We ran MACE-MPA-0 (machine-learned potential) on Ca2MgS3 (Cc) and found that its modulus of rigidity (Hill average) is 10.37 GPa, its Hill-averaged Young's modulus is 28.78 GPa, its VRH Poisson's ratio is 0.387, its polycrystalline longitudinal sound velocity is 5.381 km s⁻¹, its polycrystalline transverse sound velocity is 2.307 km s⁻¹ and its θ_D from elastic constants is 254.1 K.
Experimentally, unstrained Li2O (Fm-3m) has a volume of 8.18 Å³/atom (diffraction). When Li2O (Pnma) (+0.8% uniaxial strain along [100]) is calculated with HSE06, the volume is 7.6 Å3/atom.
We ran PET-MAD-S 1.6+D3(BJ) (machine-learned potential) on FrNaHgS2 (I-4m2) and found that its lowest zone-center optical phonon frequency (negative if imaginary) is 38.15 1/cm.
When GaAlS2Se (Cm) (biaxially strained by +0.5% in the (100) plane) is calculated with GGA-PBEsol, the lowest zone-center optical phonon frequency (negative if imaginary) is 83.69 1/cm, the mean high-frequency relative permittivity is 6.086 and the static refractive index n(0) averaged over directions is 2.467.
We ran HSE06 on WMoRu2 (Cmmm) (on the lattice of WMoPt2) and found that its theoretical band gap is 0.00 eV.
When ordered Sn0.5Ge0.125Si0.375 (Cm) is calculated with GFN1-xTB (tight binding), the modulus of rigidity (Hill average) is 21.23 GPa, the Hill-averaged Young's modulus is 57.44 GPa, the highest Γ-point phonon frequency of the simulation cell is 353.8 1/cm, the mixing energy relative to Ge5Si3 and Sn5Si3 in the Cm structure is -50.29 meV atom⁻¹, the VRH Poisson's ratio is 0.353 and the Vickers hardness H_V from an empirical formula is 3.206 GPa.
We ran BEEF-vdW on ordered Cd0.75Zn0.25S0.75Te0.25 (P3m1) (biaxially strained by +3% in the (0001) plane) (remark: without LO-TO splitting) and found that its highest optical phonon frequency at Γ is 295 1/cm.
We ran LDA on NbRh (P4/mmm) (+1.6% (100) biaxial strain, out-of-plane dimension fixed) (remark: without LO-TO splitting) and found that its highest optical phonon frequency at Γ is 214 1/cm.
We ran PBE0 on In4AlGaP2As4 (Cm) (biaxially strained by +0.75% in the (001) plane) (remark: doubtful: the k-mesh, or the interpolation on it, may be too coarse) and found that its theoretical band gap is 1.42 eV.
Measurements on AlAu (monoclinic B31, P21/m) find a band gap of 0 eV (metallic, no gap). We ran GGA-PBEsol on AlAu (Cm) and found that its theoretical band gap is 0.00 eV.
We ran GGA-PBEsol on NiPdAg2O4 (P2/m) (biaxially strained by +2% in the (001) plane) and found that its volume is 12.6 Å3/atom.
We ran r2SCAN+D3(BJ) on ordered Zr0.5Ti0.5Te2Br2 (C2) and found that its ρ_calc is 5.381 g/cm³, its avg. NN distance r_NN is 2.652 Å, its cell parameter a is 6.916 Å, its lattice constant b is 12.81 Å, its cell length c is 7.450 Å and its angle between the a and c axes of the conventional cell is 115.0 °.
When Cd2GeSe4 (I-42m) (+2.4% biaxial strain in the (001) plane) is calculated with GGA-PBEsol, the lowest zone-center optical phonon frequency (negative if imaginary) is 50.24 1/cm, the mean high-frequency relative permittivity is 7.212 and the static refractive index n(0) averaged over directions is 2.685.
When CrAu5 (C2/m) is calculated with HISS (remark: not the ground state), the theoretical band gap is 0.00 eV.
When Sn4CO (P2/m) is calculated with HSEsol (remark: without LO-TO splitting), the highest optical phonon frequency at Γ is 458 1/cm.
When CaMgTl2BrCl5 (P1) is calculated with r²SCAN, the static refractive index n(0) averaged over directions is 1.858.
We ran r²SCAN on ordered In0.2Ga0.8P0.4As0.6 (I-4m2) and found that its elastic modulus C33 is 118.1 GPa, its elastic modulus C44 is 59.06 GPa, its VRH Poisson's ratio is 0.243, its Vickers hardness H_V from an empirical formula is 6.989 GPa, its polycrystalline longitudinal sound velocity is 5.243 km s⁻¹ and its polycrystalline transverse sound velocity is 3.056 km s⁻¹.
We ran r²SCAN on ZnNiP (F-43m) and found that its electron-phonon interaction constant lambda is 0.535 and its electron mean free path at 300 K is 4.492 nm.
When MnGa2O4 (P-3m1) is calculated with HSE06 (remark: not the ground state; doubtful: it includes the strain energy of another functional's geometry), the E_form is -1.83 eV per atom.
When orthorhombic LaYO3 (Pnma) (at 3 GPa) is calculated with r²SCAN, the volume is 15.0 Å3/atom.
When ordered In0.75Al0.25As (R3m) (uniaxial strain ε = +1.6% along [11-20]) is calculated with r²SCAN, the lowest zone-center optical phonon frequency (negative if imaginary) is 38.03 1/cm.
Experimentally, GaS (P63/mmc) has a volume of 21.57 Å³/atom (diffraction). When GaS (R-3m) is calculated with PBEsol+D3(BJ), the volume is 20.4 Å3/atom.
When ordered In0.25Ga0.75Sb (Cm) is calculated with AM05 (remark: doubtful: it includes the strain energy of another functional's geometry), the E_form is -0.12 eV per atom.
We ran HSE12s+SOC on Nb5Hf (C2/m) (uniaxial strain ε = -1.5% along [100]) and found that its volume is 18.6 Å3/atom.
When rutile WO2 (biaxially strained by +0.5% in the (100) plane) is calculated with WC, the average DOS within approximately ±0.2 eV of the Fermi level is 0.257 states/eV per atom, the strain energy per atom is 0.632 meV atom⁻¹ and the mean in-plane normal stress in the tension-positive convention is 1.789 GPa.
When ordered Hg0.2Zn0.8Te (I-4) is calculated with r²SCAN, the bulk modulus B is 48 GPa.
When ordered In0.25Ga0.25Al0.5N (I-4) (biaxially strained by +1.5% in the (001) plane) is calculated with PBEsol on HSE06 bands with spin–orbit coupling, the μ_n (directional avg., T = 300 K) is 812.7 cm²/(V s), the average electron mobility in the strained plane at 300 K is 850.4 cm²/(V s), the cross-plane electron mobility (normal to the strained plane, 300 K) is 737.3 cm²/(V s), the orientation-averaged mobility of holes at 300 K is 28.60 cm²/(V s), the mean μ_p within the strained plane at T = 300 K is 26.27 cm²/(V s) and the hole drift mobility perpendicular to the plane of strain (T = 300 K) is 33.27 cm²/(V s).
When ordered Ge1.5Si1.5C (Pmm2) (pressure: 6 GPa) is calculated with LDA, the average DOS within approximately ±0.2 eV of the Fermi level is 0.091 states/eV per atom.
When Cs6OPo2 (P-3m1) is calculated with r2SCAN+D3(BJ), the static k value is 9.8.
When Zr2Ir3Al2 (R-3m) is calculated with r2SCAN+rVV10+SOC (remark: doubtful: it includes the strain energy of another functional's geometry), the E_form is -0.86 eV per atom.
When Cs4TlCl5 (I4) is calculated with HSE06, the theoretical band gap is 5.26 eV.
We ran GGA-PBEsol on LaPdAuAg (R3m) and found that its elastic modulus C13 is 62.59 GPa, its elastic modulus C33 is 105.2 GPa, its elastic modulus C44 is 25.33 GPa, its direction-averaged Drude plasma frequency is 4.259 eV, its bare in-plane plasma frequency ω_p,ab is 4.785 eV and its unscreened plasma frequency along c is 2.938 eV.